1. monoclinic Ag2CO3, under 2.5 GPa: r2SCAN volume 11.9 Å^3/atom [lab value: Ag2CO3 (P21/m) at ambient pressure: volume 12.57 Å³/atom (diffraction)]
2. tetragonal InSc2YP [P4/mmm]: HISS volume 24.9 Å^3/atom